Computed values

We ran DFT-PBEsol on MnSi2P4 [#8] and found that its mass density is 3.64 g cm⁻³, its formation energy ΔE_cp relative to the most competing phases is 82 meV atom⁻¹ and its total DOS at the Fermi energy is 0.35 per eV per atom.
When CoY4Si2 [#8] is calculated with DFT (r2SCAN), the mass density is 4.75 g cm⁻³, the cohesive energy per atom is 4.92 eV atom⁻¹ and the total DOS at the Fermi energy is 0.474 per eV per atom.
When lithium vanadium oxyfluoride (Li2VO2F) [#63] is calculated with r2SCAN+U, the formation energy from the elements is -2.65 eV atom⁻¹.
We ran r2SCAN+rVV10 on ordered Ta0.5Nb0.5Sb [#12] and found that its volume per atom is 21.6 Å3/atom.
We ran DFT (r2SCAN) on Sn2Mo3Ti [#127] and found that its maximum magnetic moment on an individual atom is 1.16 μ_B, its saturation magnetization is 0.00 T, its unsigned degree of spin polarisation at E_F is 0.00 % and its lowest energy among non-FM spin configurations, referenced to FM is -60 meV per magnetic atom.
We ran DFT (r2SCAN) on SrLaVO4 [Cc] and found that its formation energy from the elements is -3.22 eV atom⁻¹.
We ran r2SCAN+U on the (11-23) TcMnO3 surface [#161] (remark: may be polar) and found that its γ_surf is 1.62 J/m².
We ran DFT (r2SCAN) on Nd2Tb4O10 [#12] and found that its formation energy from the elements is -3.52 eV atom⁻¹.
We ran DFT (r2SCAN) on Mn4MgGe3 [#62] and found that its mass density is 6.36 g cm⁻³, its formation energy ΔE_cp relative to the most competing phases is 53 meV atom⁻¹, its cohesive energy per atom is 3.46 eV atom⁻¹ and its total DOS at the Fermi energy is 0.41 per eV per atom.
When the (331) GaNbMn2 surface [#225] is calculated with r2SCAN+rVV10, the γ_surf is 2.13 J/m².
When CsK4BaMg8Ga8(NO)F48·2H2O [#1] is calculated with DFT (r2SCAN), the modulus of rigidity is 33 GPa and the modulus of elasticity in tension is 82 GPa.
When MnP2 [Pnnm] is calculated with r2SCAN+rVV10, the total magnetic moment per atom is 0.00 μB per atom.
When BeB2C2 [#194] is calculated with DFT (r2SCAN), the mass density is 2.33 g cm⁻³ and the cohesive energy per atom is 6.41 eV atom⁻¹.
We ran hybrid DFT (HSE06) on α-quartz SiO2 [P3121] and found that its calculated minimum vertical gap between the valence and conduction bands is 8.08 eV. Experiment gives SiO2 (P42/mnm) an optical gap of 8.75 eV (single crystal, 290 K, optical absorption threshold).
When AgSbTeS [#12] is calculated with vdW-DF3-opt2, the calculated band gap E_g is 0.55 eV.
When Al4Ga2FeLa [#123] is calculated with DFT-PBEsol, the mass density is 5.14 g cm⁻³, the formation energy ΔE_cp relative to the most competing phases is 59 meV atom⁻¹ and the total DOS at the Fermi energy is 0.48 per eV per atom.